Computed values

ordered TaW0.5Mo0.5S4 (Pmm2), -3% biaxial strain in the (010) plane, other dimensions held
functional: PBE+D3(BJ)
theoretical E_g: 0.0 eV

ordered WS0.75Se1.25 (Cm), Cm order with 55% unlike pairs
functional: r²SCAN+rVV10
remark: doubtful: it includes the strain energy of another functional's geometry
formation energy per atom: -0.7 eV per atom

SnZn3O4 (P3m1)
functional: AM05
theoretical E_g: 0.0 eV

WSSe, two-dimensional structure, +3% uniaxial strain in its plane, at right angles to a shortest lattice vector, other dimensions held
functional: PET-OMat-S (machine-learned potential)
remark: without LO-TO splitting
ω_max(Γ): 394 cm^-1

SrPd2Sb2 (I4/mmm), on the lattice of SrPd2Ge2
functional: DFT-PBE
near-Fermi-level density of states (DOS, window half-width ≈ 0.2 eV): 0.328 states/eV per atom

AsF5 (I4/m), -0.8% biaxial strain in the (001) plane
functional: SevenNet-0+D3(BJ) (machine-learned potential)
E(ε) − E(0): 0.126 meV/atom
mean in-plane stress (negative in compression): -0.179 GPa

ZrGe2O6 (C222)
functional: DFT-r2SCAN
formation energy per atom: -2.3 eV per atom

Ir2TlPb2 (P-3m1), +1.2% uniaxial strain along [0001]
functional: DFT-PBEsol
volume: 21 Å3/atom

SbAlP2 (Cm)
functional: MACE-MPA-0 (machine-learned potential)
lowest optical-branch frequency at the BZ center (negative for an imaginary mode): 44.94 cm^-1

ordered Sc1.5Ga0.5YN3 (R3)
functional: DFT-PBE
lowest optical-branch frequency at the BZ center (negative for an imaginary mode): 121.3 cm^-1
direction-averaged optical dielectric constant: 6.903
long-wavelength index of refraction (isotropic average): 2.627
birefringence (n_e − n_o): 0.148

In2Al2S5O (C2), +2% uniaxial strain along [100]
functional: DFT-PBEsol
volume: 18 Å3/atom

thortveitite-type Mg2As2O7, +2% biaxial strain in the (001) plane
functional: DFT-PBEsol
volume: 12 Å3/atom
expt.: unstrained Mg2As2O7 (C2/m): volume = 11.77 Å³/atom (diffraction)

ordered NaTa0.5Nb0.5O3 (Fm-3m)
functional: MACE-MPA-0 (machine-learned potential)
remark: without LO-TO splitting
ω_max(Γ): 931 cm^-1

HFeS2 (Cmcm), at 9 GPa
functional: DFT-PBEsol
remark: doubtful
near-Fermi-level density of states (DOS, window half-width ≈ 0.2 eV): 0.687 states/eV per atom

BiSBr, two-dimensional structure, +1.5% biaxial strain in its plane
functional: DFT-r2SCAN
remark: doubtful
m_h* (harmonic average over directions): 0.310 mₑ

TeSe3 (Fmmm)
functional: MACE-MPA-0 (machine-learned potential)
volume: 26 Å3/atom